Simulation summary

| Formula | Symmetry | System | Theory | Remark | Result | measured |
|---|---|---|---|---|---|---|
| KTaO3 | Pm-3m | +2.4% biaxial strain in the (001) plane, other dimensions held | PBE0@PBE | - | calculated Eg (direct) 5.065 eV | unstrained KTaO3 (Pm-3m): smallest direct gap = 4.35 eV (single crystal, spectroscopic ellipsometry) |
| Au | Fm-3m | - | DFT (r2SCAN) | - | electron-phonon coupling parameter 0.206; electronic mean free path ℓ at 300 K 30.67 nm | electron–phonon coupling constant = 0.13 (femtosecond pump-probe reflectivity) |
| Ir₃Zr | P6₃/mmc | - | DFT (PBEsol) | - | average volume per atom 15.3 Å^3/atom | Ir3Zr (Pm-3m): volume = 15.33 Å³/atom (diffraction) |
| NaI | Fm3̄m | at 2 GPa | DFT (PBE) | without LO-TO splitting | highest optical phonon frequency at Γ 136 1/cm | NaI (Fm-3m): highest zone-centre phonon = 115 cm⁻¹ (film, far-infrared transmission) |
| NiSi₃P₄ | I4̄2m | - | DFT (r2SCAN) | - | unit-cell parameter a 5.163 angstrom; cell length c 10.36 angstrom; density 3.209 g cm⁻³; nearest-neighbor distance averaged over all atoms 2.194 angstrom; minimum distance from Ni to its nearest neighbors 2.150 angstrom; distance from nickel to the furthest atom in its first coordination sphere 2.150 angstrom | a = 5.16, c = 10.35 Å (diffraction) |
| B2 RuTi | - | +0.5% biaxial strain in the (001) plane | DFT (PBEsol) | - | electronic density of states near the Fermi level (within about 0.2 eV) 0.268 states/eV per atom; ⟨vF⟩ 6.578 10⁵ m/s; ħω_p (directional average) 4.913 eV; basal-plane Drude plasma energy ħω_p 4.922 eV; ħω_p,c 4.896 eV; orientationally averaged ρλ figure of merit 14.75 10⁻¹⁶ Ω m² | - |
| Nb₂VHfN₄ | P6̄m2 | - | DFT (PBEsol) | without LO-TO splitting | highest optical phonon frequency at Γ 671 1/cm | - |
| bcc Li | - | -1.5% biaxial strain in the (111) plane | PET-OMat-S (machine-learned potential) | - | average volume per atom 19.7 Å^3/atom | unstrained Li (Im-3m): volume = 21.61 Å³/atom (293 K, diffraction) |
| PdK₂Br₄ | P4/mmm | +3% uniaxial strain along [001] | DFT (r2SCAN) | - | E_strain 1.636 meV per atom; longitudinal stress in uniaxial tension (+) or compression (−) 0.552 GPa | - |
| LiF | Fm-3m | at 6 GPa | PBE+D3 | - | average volume per atom 7.6 Å^3/atom | LiF (Fm-3m) at ambient pressure: volume = 8.17 Å³/atom (diffraction) |
| ZnSiN2 | P3m1 | - | PET-OMat-S (machine-learned potential) | - | elastic stiffness constant C44 72.77 GPa; VRH Poisson's ratio 0.265; longitudinal sound speed in the polycrystalline material 7.754 km/s; speed of sound (shear waves, polycrystal) 4.383 km/s; Debye temperature ΘD from the average sound velocity 657.2 K | - |
| antiperovskite CdCNi₃ | - | - | DFT (PBEsol) | - | calculated band gap Eg 0.00 eV | band gap = 0 eV (cubic anti-perovskite, a metal, no gap) |
| ZnTe | F4̄3m | - | PET-OMAD-S (machine-learned potential) | - | longitudinal sound speed in the polycrystalline material 3.748 km/s; speed of sound (shear waves, polycrystal) 2.025 km/s; Debye temperature ΘD from the average sound velocity 221.6 K | longitudinal speed of sound = 3.8 km/s (298 K), Debye temperature = 225 K (from low-temperature elastic constants, on a single crystal) |
| Zn₂CaSb₂ | P3̄m1 | -1.5% biaxial strain in the (0001) plane | DFT (r2SCAN) | - | calculated band gap Eg 0.35 eV | unstrained Zn2CaSb2 (P-3m1): band gap = 0.26 eV (polycrystal, thermal gap from the Seebeck maximum) |
| CsCl-type CsBr | - | at 8 GPa | r2SCAN+D3(BJ) | - | average volume per atom 30.7 Å^3/atom | - |
| Hf₂Ge | I4/mcm | - | DFT (PBE) | - | electronic density of states near the Fermi level (within about 0.2 eV) 0.387 states/eV per atom | - |
| D022 Ni₃Ta | I4/mmm | - | PET-OMAD-S (machine-learned potential) | - | B0 225 GPa | - |
| rock-salt LuS | Fm-3m | +1.5% biaxial strain in the (001) plane, other dimensions held | DFT (PBEsol) | - | room-temperature resistivity 24.7 μΩ-cm | - |
| antifluorite Li2Se | Fm-3m | +2% uniaxial strain along [111] | PET-MAD-S 1.6 (machine-learned potential) | - | E_strain 1.580 meV per atom; longitudinal stress in uniaxial tension (+) or compression (−) 1.351 GPa | - |
| AlB2-type YSi₂ | - | - | DFT (PBE) | - | calculated band gap Eg 0.00 eV | YSi2 (phase not stated): band gap = 0 eV (metallic, no gap) |
| AlB2-type TiB2 | P6/mmm | +2.4% uniaxial strain along [1-100] | DFT (PBEsol) | - | room-temperature resistivity 6.9 μΩ-cm | unstrained TiB2 (P6/mmm): resistivity = 7.4 μΩ cm (polycrystal, 99% dense, 298 K, four-point ac impedance) |
| VNbCB | P3m1 | - | DFT (PBEsol) | - | B0 279 GPa | - |
| Ir2N | Fm-3m | - | DFT (PBEsol) | - | electronic density of states near the Fermi level (within about 0.2 eV) 0.635 states/eV per atom; ⟨vF⟩ 5.615 10⁵ m/s; ħω_p (directional average) 7.068 eV; orientationally averaged ρλ figure of merit 6.628 10⁻¹⁶ Ω m² | - |
| cubic BAs | F4̄3m | +2.4% uniaxial strain along [001], other dimensions held | MACE-MPA-0 (machine-learned potential) | - | E_strain 6.053 meV per atom; longitudinal stress in uniaxial tension (+) or compression (−) 5.811 GPa | - |